Simulation summary

We ran PET-OMat-S (machine-learned potential) on As2CaPd2Sm in P-3m1, trigonal and found that its energy of formation is -1.08 eV/atom.

When NbMo3Se6Te2 in P3m1 is calculated with rev-vdW-DF2, the energy of formation is -0.61 eV/atom.

When Cu2Se2Sr in P-3m1, trigonal is calculated with r2SCAN, the hole mass (harmonic mean over directions) is 0.293 m_e.

We ran PBEsol on InGaB2N4 in P3m1 and found that its bulk modulus is 215 GPa.

When Co4Ru5 in I4/mmm, tetragonal (-1% uniaxial deformation along [110]) is calculated with PBEsol, the density of states within about 0.2 eV of the Fermi level is 1.210 states/eV per atom, the energy relative to the unstrained cell is 1.397 meV/atom and the uniaxial stress, positive in tension is -3.659 GPa.

When Tl2MnSnTe4 in I-42m is calculated with PBEsol, the volume is 30.4 Å³/atom. Experimentally, Tl2MnSnTe4 (I-42m) has a volume of 31.72 Å³/atom (175 K, diffraction).

We ran HSE06+D3(BJ) on TaS2 in Fmm2 and found that its density of states within about 0.2 eV of the Fermi level is 0.584 states/eV per atom and its mean Fermi velocity is 3.516 10⁵ m/s.

When BrF3Sn in Pmmn, orthorhombic is calculated with rev-vdW-DF2, the energy of formation is -1.97 eV/atom.